DFT results

vdW-DF predicts that NaGeCl$_3$ (R3c, no. 161) has a formation energy from the elements of -1.53 eV atom⁻¹.

PBEsol gives RbKTl2Br4 (P2/m) a formation energy from the elements of -1.37 eV atom⁻¹.

r2SCAN+SOC gives Mg$_2$GaSi (Amm2, no. 38) a volume of 19.2 A^3/atom.

vdW-DF-cx predicts that ordered In$_{0.5}$Al$_{0.5}$Cl$_3$ (C2, no. 5) has a volume of 24.8 A^3/atom.

MACE-MPA-0 (machine-learned potential) predicts that Mo$_2$RuAl$_3$ (P6$_3$/mmc, no. 194) has a formation energy from the elements of -0.27 eV atom⁻¹.

r2SCAN predicts that Co$_5$Al (Amm2, no. 38) has a magnetization M of 1.41 Bohr magnetons per atom.

HSE06 gives SrSbBiO$_6$ (P312, no. 149) a calculated band gap of 3.31 eV.

HSE06 gives SnZrI$_6$ (R$\bar{3}$, no. 148) (remark: without LO-TO splitting) a highest-frequency Γ mode without LO–TO splitting of 161 1/cm.

HSE06 gives Al$_3$InGa$_2$As$_2$P$_4$ (C2, no. 5) a highest zone-center phonon frequency of the computed cell of 438.0 1/cm and an alloy formation enthalpy from the I$\bar{4}$m2 parent compounds In$_2$GaAsP$_2$ and Al$_2$GaAsP$_2$ of 3.308 meV/atom.

WC predicts that Ga$_2$AlP$_3$ (I$\bar{4}$m2, no. 119) (-0.75% equibiaxial strain in (001)) has an energy difference ΔE with respect to the unstrained lattice of 0.982 meV/atom and a mean in-plane stress (negative in compression) of -1.025 GPa.

rVV10 predicts that ordered MoSe$_{1.5}$Te$_{0.5}$ (P$\bar{6}$m2, no. 187) has a lattice constant a of 3.414 Å, a lattice constant c of 26.82 Å, a density of 6.825 g cm⁻³ and an average nearest-neighbour interatomic distance of 2.620 Å.

PBEsol gives Ti$_2$NbAl$_9$ (Fmmm, no. 69) a formation energy from the elements of -0.42 eV atom⁻¹.

SevenNet-l3i5 (machine-learned potential) predicts that SrPtSi$_3$ (Fmm2, no. 42) has a volume of 18.8 A^3/atom.

PBEsol predicts that Ga4PAs2Sb (I-4) has a harmonic average of the effective mass of holes over crystal directions of 0.080 mₑ, a G$_{VRH}$ of 41.45 GPa, a Hill Young's modulus E$_H$ of 103.2 GPa, a C11 of 106.5 GPa and a C12 of 47.90 GPa.

In the lab, AgCuO2 (R-3m) shows a volume of 12.39 Å³/atom (diffraction). vdW-DF-C09 gives AgCuO2 (Pmmm) a volume of 12.7 A^3/atom.

HSE06 predicts that In$_2$Ga$_4$As$_3$Sb$_3$ (P3m1, no. 156) has a calculated smallest valence-to-conduction band gap at the same k-point of 0.162 eV.

SG4 predicts that LaPt$_5$Al$_2$ (I4/mmm, no. 139) has a density of states within about 0.2 eV of the Fermi energy of 0.272 states/eV per atom.

rVV10 gives TiMoTaSe$_6$ (P3m1, no. 156) a density of states within about 0.2 eV of the Fermi energy of 0.500 states/eV per atom, a G$_{VRH}$ of 26.73 GPa, a Hill Young's modulus E$_H$ of 66.51 GPa, a C11 of 120.1 GPa, a C12 of 23.15 GPa and a C13 of 21.00 GPa.

LDA gives Sr$_4$Sc$_4$In$_3$Ga (I4mm, no. 107) (uniaxial [110] strain of +2%) a density of states within about 0.4 eV of the Fermi energy of 0.789 states/eV per atom.

PET-OMat-S (machine-learned potential) predicts that Mo$_3$Rh (Fm$\bar{3}$m, no. 225) has a lowest zone-centre optic mode frequency (negative when imaginary) of -96.00 1/cm.

r2SCAN gives Ba$_4$Zr$_3$PbO$_{12}$ (Im$\bar{3}$m, no. 229) (uniaxial [111] strain of -0.8%) a lowest zone-centre optic mode frequency (negative when imaginary) of 48.30 1/cm.

HSE06+D3(BJ) predicts that Zr$_3$S$_2$Se$_2$Te$_2$ (C2/m, no. 12) has a density of states within about 0.4 eV of the Fermi energy of 0.140 states/eV per atom.

LDA predicts that ordered SrS$_{0.5}$Se$_{0.5}$ (P4/mmm, no. 123) has a volume of 27.5 A^3/atom.

PBEsol predicts that ordered Ta$_{0.2}$Nb$_{0.8}$N (Amm2, no. 38) (remark: without LO-TO splitting) has a highest-frequency Γ mode without LO–TO splitting of 583 1/cm.

PET-OMat-S (machine-learned potential) predicts that ZrAuZnSn (Pmmm, no. 47) has a lowest zone-centre optic mode frequency (negative when imaginary) of 36.48 1/cm.

SOGGA11-X gives Ge3SSeTe (Cm) a calculated smallest valence-to-conduction band gap at the same k-point of 1.910 eV.

HSE06 gives SnSi2 (Imma) (-2.25% biaxial strain in the (001) plane, other dimensions held) a density of states within about 0.2 eV of the Fermi energy of 0.067 states/eV per atom.

r2SCAN0 predicts that MgCu$_2$SiTe$_3$Se (Cm, no. 8) has a calculated band gap of 2.58 eV.

PBEsol predicts that SrAlGaGe2 (I-4m2) has a calculated band gap of 0.00 eV.

r2SCAN gives Cs$_2$Ag$_2$ThS$_4$ (C2/m, no. 12) an average of the 11 shortest interatomic distances from the Cs site of 3.737 Å.

r2SCAN predicts that MoWAl (Fmm2, no. 42) (in the TiWAl lattice) has a λ of 0.955 and a 300 K electron mean free path of 2.983 nm.

PBEsol gives MgHg$_4$SeTe$_4$ (Imm2, no. 44) a lowest zone-centre optic mode frequency (negative when imaginary) of 17.26 1/cm.